formula & symmetry & lab value & method & mean atomic volume [Å^3/atom] \\
\hline
BaCa$_{2}$IrLa & P4/mmm & - & r2SCAN+rVV10 & 37 \\
HfO$_{2}$ & C2/m & HfO2 (P21/c): volume 11.53 Å³/atom (diffraction) & vdW-DF3-opt2 & 14 \\